Computed values

Within RPBE, MoSbI (P-6m2) (on the lattice of MoAsI) is found to have a density of states within about 0.2 eV of the Fermi level of 0.865 states/eV per atom.

Within PBE, Cu7MnAs4 (P-42m) (1 GPa) is found to have a density of states within about 0.4 eV of the Fermi level of 0.350 states/eV per atom, a spin polarisation near the Fermi level of 28.11 % and a largest spin moment on one atom of 2.712 μB.

ordered Rb0.6Na0.4Br (I4/mmm) (8 GPa) was studied in PBE, where its change in volume equals -26.48 %.

AlAsO4 (I-4) (-3% uniaxial strain along [001], other dimensions held) was studied in GW (G₀W₀@PBE), where its computed smallest direct gap equals 7.755 eV.

TiNiAl4 (Amm2) (+4.5% shear strain between [100] and [001]) was studied in r2SCAN+rVV10, where its computed band gap equals 0.00 eV.

Within PBEsol, RuIrO4 (P-421m) (biaxially strained by +3% in the (110) plane) is found to have a volume of 10.9 Å³ per atom.

InAl2 (I4/mmm) was studied in PBE, where its density equals 4.631 g/cm³, its mean distance to the nearest neighbour equals 2.913 Å, its lattice constant a equals 3.104 Å, its lattice constant c equals 12.56 Å and its mean distance from the In site to its 12 nearest neighbours equals 3.134 Å.

GaPSe4 (I-4) (-1.2% biaxial strain in the (001) plane) was studied in RPBE, where its computed band gap equals 1.73 eV.

Ga4TeSe2S (R3m) was studied in PBE+D3(BJ), where its mean electron mass equals 0.12 electron masses.

Fe6GaSn (P-6m2) (ferromagnetic) was studied in LDA (remark: doubtful: it includes the strain energy of another functional's geometry), where its energy of formation equals -0.02 eV per atom.

CuBiNF (P3m1) was studied in PBE+D3(BJ), where its volume equals 15.4 Å³ per atom.

Li2TaNbO6 (R3) (+3% shear strain between [1-100] and [11-20]) was studied in PBEsol, where its mean distance to the nearest neighbour equals 1.925 Å, its shortest distance from O to its first shell of neighbours equals 1.886 Å and its longest distance from O to its first shell of neighbours equals 2.309 Å.

Within LDA, SrPbRu2O6 (I-42m) (remark: doubtful: it includes the strain energy of another functional's geometry) is found to have an energy of formation of -1.77 eV per atom.

LiAgH2O2 (Pm) was studied in PBEsol, where its volume equals 10.2 Å³ per atom.

Within PBE+SOC, Y3InN4 (R-3m) (remark: doubtful: it includes the strain energy of another functional's geometry) is found to have an energy of formation of -1.23 eV per atom.

Within PBE, PbMgS2 (P3m1) is found to have a mean electron mass of 0.50 electron masses.

In4As3P (P-43m) was studied in PBE (remark: doubtful), where its lowest optical phonon at the zone centre (negative if imaginary) equals 51.20 cm⁻¹.

GeC3Si6 (Cm) was studied in GFN1-xTB (tight binding), where its computed band gap equals 0.00 eV.

CoCuAl (P3m1) was studied in r2SCAN, where its density of states within about 0.2 eV of the Fermi level equals 0.391 states/eV per atom, its mean Fermi velocity equals 4.794 10⁵ m/s, its spin polarisation near the Fermi level equals -5.40 % and its largest spin moment on one atom equals 1.478 μB.

antifluorite Mg2Ge (Fm-3m) was studied in LDA, where its shear modulus (Hill average) equals 46.88 GPa, its Young's modulus (Hill average) equals 110.1 GPa, its elastic constant C11 equals 119.4 GPa, its elastic constant C12 equals 24.74 GPa, its elastic constant C44 equals 46.60 GPa and its Poisson's ratio (Hill average) equals 0.174. In the lab, it shows a shear modulus of 46.9 GPa (single crystal, isotropic average of measured single-crystal elastic constants), a C11 of 117.9 GPa, a C12 of 23 GPa (single crystal, 298 K, adiabatic) and a C44 of 46.5 GPa.

Mg2TaSb3O12 (Cmm2) was studied in PBEsol, where its hole mass (harmonic mean over directions) equals 1.565 m_e, its shear modulus (Hill average) equals 94.61 GPa, its Young's modulus (Hill average) equals 240.4 GPa, its Poisson's ratio (Hill average) equals 0.271 and its longitudinal speed of sound in a polycrystal equals 6.868 km/s.

Nb4FeS8 (F-43m) was studied in PBEsol, where its density equals 4.721 g/cm³, its mean distance to the nearest neighbour equals 2.345 Å, its lattice constant a equals 9.873 Å and its mean distance from the Nb site to its 6 nearest neighbours equals 2.501 Å.

Ti3Nb2VN6 (Amm2) (+3% biaxial (001) strain at constant perpendicular cell length) was studied in r2SCAN, where its mean distance to the nearest neighbour equals 2.148 Å, its shortest distance from V to its first shell of neighbours equals 2.122 Å and its longest distance from V to its first shell of neighbours equals 2.168 Å.

Within WC, NiFe (P4/nmm) (biaxially strained by -2% in the (110) plane) is found to have a density of states within about 0.2 eV of the Fermi level of 0.937 states/eV per atom, a mean Fermi velocity of 2.938 10⁵ m/s, a spin polarisation near the Fermi level of -35.31 % and a largest spin moment on one atom of 2.525 μB. Experimentally, unstrained NiFe (alloy, Fm-3m) has an ordered moment of 2.6 μB (for Fe, neutron diffuse scattering).

GaAlAsBi (I212121) (biaxially strained by -1% in the (001) plane) was studied in r2SCAN, where its longest distance from Al to its first shell of neighbours equals 2.717 Å and its strain normal to the (001) plane equals 0.946 %.

NaScNb2O6 (P4/mmm) was studied in PW91, where its density of states within about 0.2 eV of the Fermi level equals 0.527 states/eV per atom.

Within EAM (force field), Ta2WMo2 (C2/m) (+1.5% biaxial strain in the (001) plane, other dimensions held) is found to have an energy relative to the unstrained cell of 12.50 meV/atom and a mean in-plane stress, positive in tension of 7.791 GPa.

Within PBE, Fe2CoNiB4 (Pm) (biaxially strained by +2% in the (001) plane) is found to have a longest distance from Fe to its first shell of neighbours of 2.202 Å and a strain normal to the (001) plane of -2.495 %.

BaCaZr2O6 (Fm-3m) was studied in PBEsol, where its volume equals 14.2 Å³ per atom.

Within PBE, V7WCN5 (Amm2) (sheared by +1.8% between the [100] and [010] axes) is found to have a density of states within about 0.4 eV of the Fermi level of 0.571 states/eV per atom, an energy relative to the unstrained cell of 2.033 meV/atom and a shear stress of 3.619 GPa.

ZnSiO3 (Ibam) (started as C2/c) was studied in SevenNet-0 (machine-learned potential), where its bulk modulus equals 110 GPa. In the lab, ZnSiO3 (ilmenite) shows a bulk modulus of 216 GPa (K' assumed 4, static compression XRD).

Within PBE, ordered Ta0.5Nb0.5C (R-3m) is found to have a density of states within about 0.2 eV of the Fermi level of 0.334 states/eV per atom and a mean Fermi velocity of 7.522 10⁵ m/s.